Calculated properties

With vdW-DF-cx, we obtain for Co₂GeMn [Fm3̄m, cubic] a volume of 11.4 Å³ per atom.

With revPBE, we obtain for AgK₂S₄V [Fddd, orthorhombic] a volume of 29.7 Å³ per atom. In experiments on it, the volume is 26.18 Å³/atom (diffraction).

With optB86b-vdW, we obtain for orthorhombic palladium disulfide [Pbca, orthorhombic] a volume of 19.1 Å³ per atom. In the lab, it shows a volume of 18.99 Å³/atom (diffraction).

With r2SCAN meta-GGA, we obtain for NaCl-type lanthanum monotelluride a volume of 34.2 Å³ per atom. Experimentally, it has a volume of 33.32 Å³/atom (diffraction).

With PBE+D3, we obtain for PtCu3 [Pm-3m] a volume of 12.4 Å³ per atom.

With rev-vdW-DF2, we obtain for PbSe₂Ta [P6̄m2, hexagonal] a volume of 24.4 Å³ per atom. In experiments on it, the volume is 23.96 Å³/atom (diffraction).

With B3LYP, we obtain for SrSeO₄ (strontium selenate) [P2₁/c, monoclinic] a volume of 15.2 Å³ per atom. When it is measured, the volume is 14.52 Å³/atom (diffraction).

With HSEsol, we obtain for C11b tungsten silicide a volume of 13.2 Å³ per atom. As measured, it has a volume of 13.48 Å³/atom (diffraction).

With GGA-PBEsol, we obtain for A15 IrTi₃ a volume of 15.2 Å³ per atom. Experimentally, IrTi3 (Pm-3n) has a volume of 15.64 Å³/atom (diffraction).

With revPBE, we obtain for cubic perovskite potassium trifluoromanganate [Pm3̄m, cubic] a volume of 16.1 Å³ per atom. When KMnF3 (Pm-3m) is measured, the volume is 14.66 Å³/atom (190 K, diffraction).

With vdW-DF3-opt2, we obtain for CsSbSe₂ [P2₁/c, monoclinic] a volume of 34.9 Å³ per atom. Measurements on it find a volume of 35.65 Å³/atom (diffraction).

With PET-OMATPES (a learned potential that was trained on r2SCAN), at its own relaxed structure and not DFT's, we obtain for rock-salt vanadium(II) oxide [Fm3̄m, cubic] a volume of 10.4 Å³ per atom. In the lab, it shows a volume of 8.74 Å³/atom (diffraction).

With revTPSS, we obtain for AlB2-type TaB2 [P6/mmm] a volume of 9.0 Å³ per atom. As measured, it has a volume of 8.81 Å³/atom (diffraction).

With r2SCAN meta-GGA, we obtain for Nd4InSbS9 [P43212] a volume of 24.3 Å³ per atom. In experiments on it, the volume is 23.53 Å³/atom (293 K, diffraction).

With optB88-vdW, we obtain for B19 PdTi [Pmma, orthorhombic] a volume of 15.6 Å³ per atom. Experimentally, PdTi (Pm-3m) has a volume of 16.08 Å³/atom (diffraction).

With BLYP, we obtain for TlTaS3 [Pnma] a volume of 27.3 Å³ per atom. When it is measured, the volume is 22.97 Å³/atom (diffraction).